DFT results

| crystal | space group | system | theory | remark | result | experimental value |
|---|---|---|---|---|---|---|
| La2CoO4 | I4/mmm | - | GGA-PBEsol | - | mean atomic volume 13 Å³ per atom | La2CoO4 (Cmce): volume 13.50 Å³/atom (diffraction) |
| GaB3N2P2 | Pmm2 | - | LDA | - | computed E_gap 0.5 eV | - |
| rutile MnF2 | P42/mnm | - | mBJ | not the ground state | net magnetic moment μ 1.7 μ_B/atom | - |
| Ge3SiC | R3m | -3% uniaxial strain along [0001], other dimensions held | GGA-PBEsol | - | average nearest-neighbor distance 2.141 Å; shortest bond length from Ge to its first coordination sphere 1.957 Å; longest Ge bond length in the first coordination shell 2.387 Å | - |